BiTe2 [C2/m, #12] by HSE12s => cell volume per atom 36.1 Å³ per atom
RhZnF6 [R-3, #148] by DFT (r2SCAN) => cell volume per atom 12.2 Å³ per atom
GaIn2AsSb2 [P3m1, #156] by SG4 => cell volume per atom 30.3 Å³ per atom
MoCs2F5 [P4/mmm, #123], -1.5% biaxial strain parallel to (001) by hybrid DFT (HSE06) (remark: not the ground state) => cell volume per atom 23.1 Å³ per atom
AlGa3NAs3 [Pm, #6] by hybrid DFT (HSE06) => cell volume per atom 19.2 Å³ per atom
Nb5Ta [Cmmm, #65] by PET-OMat-S (machine-learned potential) => cell volume per atom 18.3 Å³ per atom
ZrO2 [P42/nmc] by PET-MAD-S 1.6 (machine-learned potential) => cell volume per atom 11.3 Å³ per atom; vs expt.: volume = 11.16 Å³/atom (diffraction)
V2Nb4C3 [P31m, #157] by mBEEF => cell volume per atom 12.9 Å³ per atom
K2HSI [P21/m, #11] by r2SCAN+D3(BJ)-ATM => cell volume per atom 30.8 Å³ per atom
HfRb2Cl4Br2 [I4/mmm, #139] by DFT (PBEsol) => cell volume per atom 30.2 Å³ per atom
ZrSc4 [I4/m, #87] by BEEF-vdW => cell volume per atom 23.9 Å³ per atom
GaNb3 [Pmmn, #59] by PET-OMAD-S (machine-learned potential) => cell volume per atom 17.0 Å³ per atom; vs expt.: GaNb3 (Pm-3n): volume = 17.21 Å³/atom (diffraction)
W2CaBaO8 [I-4, #82] by DFT (r2SCAN) => cell volume per atom 15.0 Å³ per atom
Al3GaN3P [Amm2, #38], at 6 gigapascals by HSE12s => cell volume per atom 12.2 Å³ per atom
Al2TeSe [P-6m2, #187] by r2SCAN+D4 => cell volume per atom 28.2 Å³ per atom
Rh4Nb3TaLa2 [C222, #21] by HSEsol+SOC => cell volume per atom 20.4 Å³ per atom
BiNaSe2 [R-3m, #166] by MACE-MPA-0 (machine-learned potential) => cell volume per atom 27.7 Å³ per atom
GaIn3Se3S [R3m, #160], at 2 gigapascals by r2SCAN+D3(BJ) => cell volume per atom 25.9 Å³ per atom
NbKTe2 [P-6m2, #187] by DFT (PBEsol) => cell volume per atom 27.3 Å³ per atom
WGe [P213, #198] by DFT (r2SCAN) => cell volume per atom 15.4 Å³ per atom
Zn2ZrY [Fm-3m, #225] by rev-vdW-DF2 => cell volume per atom 20.1 Å³ per atom
Zr4C3N [Pm-3m] by DFT (LDA) => cell volume per atom 12.3 Å³ per atom
B1 BaO, at 0.5 gigapascals by rigid-ion Morse (force field) => cell volume per atom 20.6 Å³ per atom
GeSiC2 [P-4m2, #115], at 10 gigapascals by DFT (PBEsol) => cell volume per atom 10.6 Å³ per atom
CuRuHf2 [Fm-3m, #225] by r2SCAN+rVV10 => cell volume per atom 16.7 Å³ per atom
SnTi3 [Cmcm, #63] by DFT (r2SCAN) => cell volume per atom 17.8 Å³ per atom
PtIrScMg [F-43m, #216] by PET-OMAD-S (machine-learned potential) => cell volume per atom 15.7 Å³ per atom
rutile-type RuO2 by GFN1-xTB (tight binding) => cell volume per atom 10.5 Å³ per atom; vs expt.: volume = 10.46 Å³/atom (diffraction)
V2CuAl [I4/mmm] by PET-OMAD-S (machine-learned potential) => cell volume per atom 12.8 Å³ per atom
hcp Ru [P63/mmc, #194] by DFT (r2SCAN) => cell volume per atom 13.5 Å³ per atom; vs expt.: volume = 13.55 Å³/atom (diffraction)
GaTi2B3 [Imm2, #44] by DFT (PBEsol) => cell volume per atom 10.2 Å³ per atom
Ag2In [Cmcm], -1.5% biaxial strain in the (001) plane by DFT (r2SCAN) => cell volume per atom 18.7 Å³ per atom